First-principles data

According to HSE06, α-Zr<sub>2</sub>N<sub>2</sub>S has a calculated band gap of 1.45 eV. As measured, Zr2N2S (P63/mmc) has an optical gap of 2.9 eV (film, nanostructure, 99 nm, ellipsometry). At the r2SCAN level, orthorhombic TaAg<sub>2</sub> (Cmcm) shows a volumetric mass density of 12.74 g cm⁻³, a ⟨d<sub>NN</sub>⟩ of 2.829 angstrom, a lattice parameter a of 8.551 angstrom, a lattice parameter b of 5.112 angstrom, a unit-cell parameter c of 4.731 angstrom and a mean distance between the silver site and the 12 closest atoms of 2.900 angstrom.